First-principles data

formula & space group & functional & low-frequency dielectric constant & experimental value \\
\hline
K2NbO6Sb & R-3m & DFT (r2SCAN) & 60.2 & - \\
wurtzite BeS & P63mc & DFT (r2SCAN) & 7.0 & - \\
Ra2ScSbO6 & Fm-3m & DFT (r2SCAN) & 20.2 & - \\
TiO(SO4) & Cc & DFT (r2SCAN) & 11.5 & - \\
NaCaTi2VSiO10 & C2 & DFT (r2SCAN) & 38.6 & - \\
H3LiO5Se & Cc & DFT (r2SCAN) & 5.4 & - \\
aluminum oxide & Pna2_1 & DFT-PBEsol & 11.9 & Al2O3 (α, R-3c): static permittivity = 9.5 \\
α-NaFeO2-type HfN2Sr & - & r2SCAN+rVV10 & 92.5 & - \\
KScCr2O8 & P-3 & DFT (r2SCAN) & 9.7 & - \\
ClF5Pb2Sn & Cm & r2SCAN+rVV10 & 49.9 & - \\
Ba(SCN)2 & C2/c & DFT (r2SCAN) & 7.0 & - \\
baddeleyite-type niobium oxynitride & - & DFT (r2SCAN) & 29.8 & - \\
Dion–Jacobson layered perovskite Ba2CsNb3O10 & - & DFT (r2SCAN) & 131.5 & - \\
MoO12Ti3Y2 & P2_1/c & DFT (r2SCAN) & 67.6 & - \\
scheelite-type samarium vanadate & - & DFT-PBEsol & 15.8 & SmVO4 (I41/amd): static permittivity = 11.7 (polycrystal, 96% dense, microwave dielectric measurement) \\
NaTaB2O6 & Cm & hybrid DFT (HSE06) & 12.8 & - \\
NaY3SiS7 & P63 & r2SCAN+rVV10 & 15.2 & - \\
Cd2P2Se6 & R-3 & r2SCAN+rVV10 & 11.9 & - \\
Bi2Cl3O3Y & Pmmn & r2SCAN+D4 & 22.8 & - \\
double perovskite AgCs2F6In & - & hybrid DFT (HSE06) & 9.6 & - \\
ordered K0.5Li0.5BeF3 & P1 & r2SCAN+rVV10 & 4.8 & - \\
Br6Cs2CuY & Fm-3m & DFT (r2SCAN) & 19.3 & - \\
ordered Mg0.5Zn0.5SiO3 & R-3 & r2SCAN+rVV10 & 4.8 & - \\
Cl4Mg5Na4Se5 & I4/mmm & DFT (r2SCAN) & 12.4 & - \\
B2KNbO6 & Cc & r2SCAN+rVV10 & 11.4 & - \\
Ca3Al2As4 & C2/c & DFT (r2SCAN) & 17.7 & - \\
Ga2PtSe4 & I4/m & r2SCAN+rVV10 & 10.8 & - \\
B2BeSe4 & I-42m & DFT (r2SCAN) & 8.7 & - \\
copper(I) telluride & Fm-3m & hybrid DFT (HSE06) & 23.1 & - \\
Lu2O12P3Rb3 & C2/c & DFT (r2SCAN) & 9.2 & - \\
CFK3O3 & R-3c & DFT (r2SCAN) & 6.2 & - \\
olivine-type Mg2SiS4 & Pnma & DFT (r2SCAN) & 9.0 & - \\